DFT-PBEsol run on hexagonal PbHfSi₃O₉ [P-6c2] finished: mh* (harmonic average over directions) = 1.117 m₀
GW (G₀W₀@PBE) run on trigonal GaAlBN₃ [P3m1] finished: theoretical direct band gap = 4.760 eV
LAK run on orthorhombic Mg₄S₂SeTe [Imma], ordered, space group Imma, 62% unlike pairs finished: mh* (harmonic average over directions) = 0.368 m₀
DFT (LDA) run on orthorhombic GeF₂ [P2₁2₁2₁], (100) plane strained biaxially by -3% finished: electron effective mass m* = 0.98 m₀
PET-OMAD-S (machine-learned potential) run on Sn2SeTe [R-3m] finished: V/N = 28.6 Å³/atom
DFT-PBEsol run on half-Heusler TiPtGe [F-43m], +2.4% uniaxial strain along [001] finished: total energy per atom referenced to zero strain = 3.279 meV per atom, tension-positive uniaxial stress = 2.675 GPa
DFT-PBE run on orthorhombic Ho₂Ni₃B₆ [Cmmm] finished: ΔHf = -0.58 eV/atom
PET-MAD-S 1.6 (machine-learned potential) run on monoclinic In₂Al₂As₃Sb [Pm] finished: lowest Γ-point phonon frequency excluding acoustic modes (imaginary reported as negative) = 52.71 cm^-1
DFT-PBEsol run on Ge₂SSe, 2D sheet, ε_biax = +4% in plane finished: lowest Γ-point phonon frequency excluding acoustic modes (imaginary reported as negative) = 72.61 cm^-1
MACE-MPA-0+D3(BJ) (machine-learned potential) run on trigonal In₃GaSe₄ [P3m1], (11-20) plane strained biaxially by +1%, remaining dimensions unchanged finished: total energy per atom referenced to zero strain = 1.235 meV per atom, mean biaxial stress (tension positive) = 0.660 GPa
rev-vdW-DF2 run on monoclinic PdAs₂S₆ [C2/m], in the PdSb₂S₆ lattice finished: density of states within about 0.2 eV of the Fermi energy = 0.393 states/eV per atom
DFT (LDA) run on cubic CeZrNi₄ [F-43m], uniaxially strained by +1% along [111] finished: density of states within about 0.2 eV of the Fermi energy = 1.486 states/eV per atom, total energy per atom referenced to zero strain = 0.750 meV per atom, tension-positive uniaxial stress = 1.839 GPa
DFT (r2SCAN) run on monoclinic In₆Se₇ [P2₁/m], uniaxially strained by +1.6% along [010] finished: V/N = 26.6 Å³/atom [measured: unstrained In6Se7 (P21): volume = 25.55 Å³/atom (diffraction)]
DFT-PBEsol run on Ba3Sn2Te7 [I4/mmm], at 1 GPa finished: length of lattice vector a = 5.508 angstrom, unit-cell parameter c = 27.83 angstrom, density = 6.068 g cm⁻³, average distance from each atom to its closest neighbor = 2.993 angstrom, shortest center-to-vertex distance in the Te coordination polyhedron = 2.722 angstrom, longest Te bond length in the first coordination shell = 3.149 angstrom
rev-vdW-DF2 run on orthorhombic Pd₃AlPb₂Br₂ [Imm2] finished: length of lattice vector a = 3.955 angstrom, b-axis lattice constant = 4.490 angstrom, unit-cell parameter c = 21.98 angstrom, density = 7.832 g cm⁻³, average distance from each atom to its closest neighbor = 2.701 angstrom, shortest center-to-vertex distance in the Br coordination polyhedron = 2.704 angstrom
PET-OMat-S (machine-learned potential) run on wurtzite AlN [P6₃mc] finished: G_VRH = 123.1 GPa, modulus of elasticity (Hill average) = 303.5 GPa, C11 = 375.5 GPa, C12 = 124.6 GPa, C13 = 85.71 GPa, C33 = 363.3 GPa [measured: shear modulus = 131 GPa, Young's modulus = 308 GPa (298 K), C11 = 410 GPa, C12 = 149 GPa, C13 = 99 GPa, C33 = 395 GPa (wurtzite)]
PET-OMat-S (machine-learned potential) run on Co3NiCu3In [P-6m2] (remark: without LO-TO splitting) finished: ω_max(Γ) = 273 cm^-1
PET-OMAD-S+D3(BJ) (machine-learned potential) run on tetragonal Ge₂SiN₄ [I-42d] finished: V/N = 10.6 Å³/atom
HSE06@PBE run on K3Au3Sb2 [R-3m], +1.5% uniaxial strain along [0001], other dimensions held finished: theoretical bandgap energy = 1.59 eV
GW (G₀W₀@PBE) run on SrAl2TiO6 [R32], at 7.5 GPa finished: theoretical direct band gap = 3.461 eV
HSE06@PBE run on trigonal Cd₂HgZn₃S₆ [P3m1], in the Cd₂HgZn₃Se₆ lattice finished: theoretical direct band gap = 1.459 eV
DFT-PBEsol run on hexagonal K₅CuSe₃ [P-62m], in the K₅NaSe₃ lattice (remark: doubtful) finished: mh* (harmonic average over directions) = 2.808 m₀
DFT (LDA) run on tetragonal ZnFeO₂ [P4/mmm] finished: density of states within about 0.2 eV of the Fermi energy = 0.520 states/eV per atom, mean Fermi velocity ⟨vF⟩ = 3.673 10⁵ m/s, spin polarisation of the electronic states near the Fermi level = -58.68 %, highest spin moment of any atom = 2.447 Bohr magnetons
DFT-PBE run on cubic CrS₂ [Fd-3m], FM finished: magnetization M = 0.68 Bohr magnetons per atom